Simulation summary

Measurements on unstrained TiCr2 (P63/mmc) find a volume of 14.05 Å³/atom (diffraction). With PBEsol, we obtain for TiCr2 (Fd-3m, #227) (uniaxially strained by +0.5% along [111]) a mean atomic volume of 13 Å3/atom.

Calculations on Cs3LaSc2S6 (Cm, #8) with WC yield a ΔEf of -1.9 eV per atom.

Calculations on CaMg2Bi2 (P-3m1, #164) with r2SCAN (remark: without LO-TO splitting) yield a highest-frequency Γ mode without LO–TO splitting of 240 cm-1.

Calculations on Hg3Zn3Se4Te2 (Cm, #8) with r2SCAN yield a hole effective mass (harmonic mean over directions) of 0.113 m_0.

With PBEsol, we obtain for La2Al2S (C2/m, #12) a DOS near EF (about ±0.4 eV) of 0.411 states/eV per atom and a maximum zone-centre phonon frequency ω_max of the modelled cell of 417.4 cm-1.

Calculations on HfIrPdIn (F-43m, #216) with PBEsol yield a DOS near EF (about ±0.2 eV) of 0.573 states/eV per atom, an average band velocity magnitude at EF of 4.809 10⁵ m/s, a Hill shear modulus of 34.29 GPa, a VRH-averaged elastic modulus E of 97.03 GPa, an elastic stiffness constant C11 of 198.4 GPa and an elastic stiffness constant C12 of 185.6 GPa.

Calculations on Hg4CdSeTe4 (R3m, #160) (constrained to the Hg4ZnSeTe4 lattice) with r2SCAN yield a mean nearest-neighbor separation of 2.756 angstrom and a ⟨dNN⟩ (Cd site, 4-fold coordination) of 2.790 angstrom.

Calculations on MoZr2N (C2/m) with PBEsol+DMFT yield a largest screened d-shell local moment in the paramagnetic phase of 0.186 μB, a largest unscreened (instantaneous) d-shell local moment of 1.788 μB and an effective mass enhancement of 1.091.

Calculations on EuOH (R-3m) with HSE06 yield a mean atomic volume of 13 Å3/atom.

With r2SCAN, we obtain for Cd2Pb2SeS3 (C2) an effective mass of electrons of 0.18 m_0.

With WC, we obtain for BeCdSe2 (P-4m2, #115) a calculated lowest direct band-gap energy E_dir of 1.369 eV.

With r2SCAN, we obtain for ReRh2 (Cmcm, #63) (at 7.5 GPa) a mean atomic volume of 14 Å3/atom.

Calculations on TiAu2Al (P6_3/mmc, #194) with rev-vdW-DF2 (remark: doubtful: it includes the strain energy of another functional's geometry) yield a ΔEf of -0.4 eV per atom.

With r2SCAN, we obtain for SrMg4S5 (C2/m, #12) a lattice parameter a of 12.60 angstrom, a length of lattice vector b of 3.794 angstrom, a c of 9.410 angstrom, a density of 2.923 g/cm^3, a mean nearest-neighbor separation of 2.590 angstrom and an angle β between the conventional lattice vectors a and c of 119.3 °.

Calculations on L12 TiPt3 (Pm-3m, #221) with WC+SOC (remark: doubtful) yield a DOS near EF (about ±0.2 eV) of 0.441 states/eV per atom.

Calculations on CaRhNi (Imma, #74) with AM05 yield a DOS near EF (about ±0.2 eV) of 0.789 states/eV per atom.

Calculations on RhAl3 (C2/c, #15) with HSE06 yield a calculated band-gap energy of 0.0 eV.

Calculations on Bi2O2S (P-3m1, #164) with PBEsol yield a lowest Γ-point phonon frequency excluding acoustic modes (imaginary reported as negative) of 70.79 cm-1.

Calculations on FeIn (Cmmm) with HSE06 yield a net magnetization of 1.3 μB/atom.

Calculations on AlB2N3 (P3m1, #156) with PBEsol (remark: without LO-TO splitting) yield a highest-frequency Γ mode without LO–TO splitting of 1161 cm-1.

Calculations on Ca2PdAu (Fm-3m, #225) with HSE06 yield a DOS near EF (about ±0.2 eV) of 0.305 states/eV per atom and an average band velocity magnitude at EF of 9.599 10⁵ m/s.

Calculations on Mg2ZrCu4Ge (P4/mmm, #123) with PBEsol yield a lowest Γ-point phonon frequency excluding acoustic modes (imaginary reported as negative) of 69.65 cm-1.

With Stillinger-Weber (force field), we obtain for CdZn3Se3Te (Cm, #8) (uniaxially strained by -3% along [001]) a lowest Γ-point phonon frequency excluding acoustic modes (imaginary reported as negative) of 70.75 cm-1.

Calculations on Ba6SrCa2Zn3 (Cmm2, #35) with WC (remark: doubtful: it includes the strain energy of another functional's geometry) yield an energy of mixing ΔE_mix (reference states: Ba2SrZn and Ba2CaZn, both in space group P4mm) of 1.337 meV per atom.

Experiment gives SiS2 (I-42d) a volume of 21.34 Å³/atom (diffraction). Calculations on SiS2 (P2_1/c, #14) with LDA yield a mean atomic volume of 22 Å3/atom.

With r2SCAN, we obtain for Fr2Cs6Te3Se (Fmm2, #42) a density of 4.055 g/cm^3, a mean nearest-neighbor separation of 3.766 angstrom, a lattice parameter a of 12.55 angstrom, a length of lattice vector b of 12.55 angstrom, a c of 17.73 angstrom and a ⟨dNN⟩ (Cs site, 10-fold coordination) of 4.197 angstrom.

Calculations on Si2CGe (P3m1, #156) with HSE06 yield a DOS near EF (about ±0.4 eV) of 0.119 states/eV per atom.

With LDA, we obtain for PdGa2F6 (Fm-3m, #225) (remark: without LO-TO splitting) a highest-frequency Γ mode without LO–TO splitting of 597 cm-1.

Calculations on TiTaWRh (F-43m, #216) with r2SCAN yield an average band velocity magnitude at EF of 3.842 10⁵ m/s, an isotropically averaged Drude plasma energy of 3.142 eV and a ρ0λ averaged over transport directions of 23.25 10⁻¹⁶ Ω m².

Calculations on MgCdZn2Se4 (Pmm2, #25) with PET-OMat-S (machine-learned potential) (remark: without LO-TO splitting) yield a highest-frequency Γ mode without LO–TO splitting of 308 cm-1.

With r2SCAN, we obtain for Ti2N (Pnnm) (on the lattice of Zr2N) a DOS near EF (about ±0.2 eV) of 0.632 states/eV per atom.

Calculations on PbGaAlTe4 (P4/nbm, #125) with r2SCAN (remark: without LO-TO splitting) yield a highest-frequency Γ mode without LO–TO splitting of 335 cm-1.